Calculated properties

Crystal, Space group, Case, Theory, Remark, Result, experiment
Ge2InSb3Se8, C222, on the lattice of Ge2BiSb3Se8, DFT (PBEsol), -, "near-Fermi-level density of states (DOS, window half-width ≈ 0.4 eV) 0.294 states/eV per atom", -
wurtzite aluminum monophosphide, -, -, GW (G0W0 from PBE), -, theoretical minimum vertical band gap 3.305 eV, "AlP (zincblende, F-43m): smallest direct gap = 3.62 eV (300 K, excitonic gap, photoluminescence)"
Ti4CN3, Pm-3m, under 5 GPa, DFT (PBEsol), -, theoretical band gap Eg 0.0 eV, -
molybdenum niobium nitride MoNbN2, P-6m2, uniaxial strain ∥ [0001]: +1.6%, DFT (r2SCAN), -, "near-Fermi-level density of states (DOS, window half-width ≈ 0.2 eV) 0.513 states/eV per atom; average Fermi velocity 3.620 10⁵ m/s", -
barium titanium tin oxide Ba2TiSnO6, P4/mmm, uniaxial strain ∥ [001]: +2%, DFT (r2SCAN), -, theoretical minimum vertical band gap 3.204 eV, -
vanadium molybdenum nitride VMoN2, P3m1, ε_biax = -1% in the (0001) plane, DFT (PBEsol), -, cell volume per atom 9 A^3/atom, -
mercury zinc selenide HgZnSe2, P3m1, -, DFT (r2SCAN), -, length of lattice vector a 4.169 Å; c 34.63 Å; calculated density 6.750 g/cm3; mean nearest-neighbour distance 2.530 Å; shortest Hg nearest-neighbour distance 2.628 Å; maximum distance from Hg to its first-shell neighbors 2.650 Å, -
tantalum niobium phosphide TaNb3P4, Imm2, -, DFT (PBEsol), -, cell volume per atom 16 A^3/atom, -
Ti3VSi2Ge2, Pmmm, under 12 GPa, DFT (PBE), -, lowest ω_opt(Γ) (< 0 if imaginary) 78.78 1/cm, -
marcasite-type ruthenium diantimonide, -, "(001) biaxial strain, ε∥ = +2%, ε⊥ = 0", DFT (PBEsol), without LO-TO splitting, highest-frequency Γ mode without LO–TO splitting 225 1/cm, -
hafnium titanium germanide HfTiGe2, Amm2, ε_biax = +1% in the (001) plane, DFT (PBEsol), -, theoretical band gap Eg 0.0 eV, -
SnSi4C5, I-4m2, -, MACE-MPA-0+D3(BJ) (machine-learned potential), -, bulk modulus B 207 GPa, -
hafnium tantalum carbide HfTaC2, P4/mmm, under 20 GPa, DFT (PBEsol), -, theoretical band gap Eg 0.0 eV, -
B4As3Sb, Cm, "(001) biaxial strain, ε∥ = -3%, ε⊥ = 0", PET-MAD-S 1.6 (machine-learned potential), -, strain energy 28.14 meV atom⁻¹; ⟨σ∥⟩ (tension positive) -10.96 GPa, -
titanium vanadium silicide TiVSi2, R-3m, -, PET-MAD-S 1.6 (machine-learned potential), -, stiffness matrix element C44 112.4 GPa; VRH Poisson's ratio 0.295; polycrystalline longitudinal sound velocity 6.998 km s⁻¹; transverse acoustic velocity vT in polycrystalline form 3.774 km s⁻¹; Debye temperature (elastic) 506.1 K, -
Al2GeSiO7, Cm, -, MACE-MPA-0 (machine-learned potential), -, GH 79.02 GPa; polycrystalline Young's modulus (Hill) 203.7 GPa, -
Ga2AlP2N, P3m1, -, BLYP, doubtful: it includes the strain energy of another functional's geometry, formation energy -0.4 eV per atom, -
TaNbC, P2/m, -0.5% biaxial strain in the (001) plane, DFT (PBE), -, "near-Fermi-level density of states (DOS, window half-width ≈ 0.2 eV) 0.319 states/eV per atom", -
WMoS4, -, "sheet, +2% uniaxial strain in its plane, at right angles to a shortest lattice vector, other dimensions held", DFT (PBE), -, electron affinity 4.3 eV, -
LaScO3, C2/m, at 12 GPa, WC, -, effective mass of electrons 1.36 m₀, -
NiO, P63mc, on the lattice of ZnO, PET-OMat-S (machine-learned potential), without LO-TO splitting, highest-frequency Γ mode without LO–TO splitting 428 1/cm, "unstrained NiO (R-3m): highest zone-centre phonon = 398.6 cm⁻¹ (295 K, infrared reflectivity)"
FePd2Ni3, P4mm, -, DFT (PBEsol), -, calculated density 10.21 g/cm3; mean nearest-neighbour distance 2.528 Å; length of lattice vector a 2.606 Å; c 10.65 Å; average nearest-neighbor distance at the 12-coordinate Pd site 2.609 Å, -
titanium vanadium cobalt silicide TiV3Co4Si4, Pm, "+1.6% strain along the [100] axis, no transverse cell relaxation", DFT (PBEsol), -, "near-Fermi-level density of states (DOS, window half-width ≈ 0.4 eV) 0.761 states/eV per atom; strain energy 3.102 meV atom⁻¹; uniaxial tensile stress (negative in compression) 5.273 GPa", -
Sn4S5Se3, Cm, "46% unlike-species pairs, Cm ordering", DFT (r2SCAN), doubtful: it includes the strain energy of another functional's geometry, total energy minus that of the Cm configuration in which 33% of pairs are unlike -0.052 meV atom⁻¹, -
silver aluminum zirconium oxide AgAlZr2O6, P4/mmm, keeping the AgAlTi2O6 lattice, DFT (PBE), -, mean nearest-neighbour distance 2.058 Å; average nearest-neighbor distance at the 6-coordinate Zr site 1.959 Å, -
cubic calcium titanium trioxide, Pm-3m, ε_biax = +1% in the (001) plane, GW (G0W0 from PBE), -, theoretical minimum vertical band gap 3.715 eV, "unstrained CaTiO3 (orthorhombic perovskite, Pnma): smallest direct gap = 3.5 eV (Gamma-Gamma, approximate)"
zinc-blende SiGe, F-43m, -, DFT (PBEsol), -, bulk modulus B 77 GPa, -
Cd4SiS6, Cc, +1.5% shear strain between [010] and [001], DFT (PBEsol), -, theoretical minimum vertical band gap 1.403 eV, "unstrained Cd4SiS6 (monoclinic, Cc): band gap = 2.75 eV"
In2SSe2, P3m1, -, PBE+D3(BJ), -, formation energy -0.5 eV per atom, -
Ti2Tc3Mn, Cmcm, -, DFT (PBE), -, highest spin moment of any atom 1.790 μB, -
wurtzite cadmium(II) selenide, -, -, MACE-MPA-0+D3(BJ) (machine-learned potential), without LO-TO splitting, highest-frequency Γ mode without LO–TO splitting 175 1/cm, -
Sn2Ge5Si, Fmm2, -, DFT (PBEsol), -, cell volume per atom 25 A^3/atom, -